Computed values

DFT-PBEsol predicts that Mn₃Ge (Pm-3m) (↑↑↓ spin order) has an average volume per atom of 12 Å³/atom.
DFT (LDA) gives zirconium monogermanide (Pnma) (at p = 4 GPa) an average volume per atom of 18 Å³/atom.
vdW-DF2 gives ordered Hf₀.₂₅Zr₀.₇₅N (C2/m) (+0.75% [100] uniaxial strain) an average volume per atom of 13 Å³/atom.
MACE-MPA-0 (machine-learned potential) gives RuIrNi2Cu8 (I4/mmm) an average volume per atom of 12 Å³/atom.
DFT-HSE06 gives TaRh₂Al (P4/mmm) (-2% [110] uniaxial strain) an average volume per atom of 14 Å³/atom.
PET-OMat-S (machine-learned potential) predicts that MnAu₈Cu₂ (C2/m) (+0.75% isotropic strain within the (100) plane) has an average volume per atom of 17 Å³/atom.
DFT-PBEsol gives BaBi₂Al₂O₇ (R32) an average volume per atom of 18 Å³/atom.
MACE-MPA-0 (machine-learned potential) gives ordered Hg₀.₅Cd₀.₅Se (P3m1) an average volume per atom of 31 Å³/atom.
PBEsol+D3(BJ) predicts that CsAuBr₂I (I4/mmm) has an average volume per atom of 33 Å³/atom.
GFN1-xTB (tight binding) predicts that TaNb10 (C2/m) (at 10 GPa) has an average volume per atom of 18 Å³/atom.
rVV10 gives CF3I (Cmce) (at 0.5 GPa) an average volume per atom of 19 Å³/atom.
DFT-r2SCAN predicts that RuSn₂ (I4/mcm) (-1.6% [100] uniaxial strain) has an average volume per atom of 19 Å³/atom. In the lab, unstrained RuSn2 (I4/mcm) shows a volume of 19.37 Å³/atom (diffraction).
DFT-PBEsol gives MgLaNi (C2/m) (at 2 GPa) an average volume per atom of 22 Å³/atom.
DFT-r2SCAN predicts that Ta₄PdCu (P4/mmm) has an average volume per atom of 16 Å³/atom.
DFT-PBEsol gives cubic cesium lead chloride (Pm-3m) (-2% isotropic strain within the (001) plane) an average volume per atom of 34 Å³/atom. Experiment gives unstrained CsPbCl3 (Pm-3m) a volume of 35.22 Å³/atom (diffraction).
DFT-r2SCAN predicts that Ti₃MoC₄ (R-3m) has an average volume per atom of 10 Å³/atom.
DFT (LDA) gives Pd₃In (Pm-3m) an average volume per atom of 15 Å³/atom.
DFT-PBEsol gives LiSeAsS (Cm) an average volume per atom of 20 Å³/atom.
DFT-PBEsol predicts that PbZrP₂O₈ (C2/m) has an average volume per atom of 14 Å³/atom.
DFT-r2SCAN predicts that BeTl₂SiTe₄ (Fmm2) has an average volume per atom of 30 Å³/atom.
EAM (force field) gives NiPd₃Au₃Al (Ama2) (remark: doubtful: it relaxed to a cell whose proportions differ from the given one's by over 8%) an average volume per atom of 15 Å³/atom.
DFT (LDA) predicts that sulfur (P-1) (at p = 1 GPa) has an average volume per atom of 22 Å³/atom. Experiment gives S (Fddd) at ambient pressure a volume of 26.15 Å³/atom (293 K, diffraction).
DFT-PBEsol gives niobium digermanide (I4/mmm) (-0.75% isotropic strain within the (001) plane) an average volume per atom of 16 Å³/atom.
mBEEF predicts that BeCN2 (I-42d) (-0.75% biaxial strain in the (001) plane) has an average volume per atom of 9 Å³/atom.